When NdCrO3 (Pnma) is measured, the optical gap is 3.1 eV (at room temperature, from a Tauc plot of absorption, on a polycrystal). With HSE06, we obtain for perovskite NdCrO3 (remark: 4f levels left out) a computed electronic band gap of 4.4 eV.